Simulation summary

With SevenNet-0+D3(BJ) (machine-learned potential), we obtain for beta-tellurium dioxide a volume of 15 Å³/atom. When it is measured, the volume is 15.36 Å³/atom (diffraction).
Calculations on the (110) surface of HfZrZn2 (space group P4mm) (8.7 Å film) with PW91 yield a density of states within about 0.2 eV of the Fermi level of 0.874 states/eV per atom.
Calculations on triclinic ordered K₂Se₁.₅S₁.₅ (space group P1, triclinic) with PBEsol yield a transverse speed of sound in a polycrystal of 1.859 km/s and an elastic Debye temperature of 202.1 K.
Calculations on zinc-blende Si₀.₅Ge₀.₅ with PW91 yield a volume of 23 Å³/atom.
With r2SCAN, we obtain for hexagonal WTiC₂ (space group P6̄m2, hexagonal) a density of states within about 0.2 eV of the Fermi level of 0.351 states/eV per atom and a mean Fermi velocity of 6.437 10⁵ m/s.
With PBEsol, we obtain for tetragonal potassium tetrafluorogallate (KGaF₄) (space group I4̄m2, tetragonal) (remark: doubtful: the pseudopotential, basis or grid may have caused an error) a mean distance to the nearest neighbour of 1.980 Å and a shortest distance between two atoms of 1.833 Å.
With PBE, we obtain for Ga2SbAs (space group Pmm2) a lattice constant a of 4.235 Å, a lattice constant b of 12.72 Å and a lattice constant c of 5.969 Å.
Calculations on the (100) surface of Co2HfSi2 (space group I4/mmm) (3.7 Å film) with PBEsol yield a work function of 4.7 eV.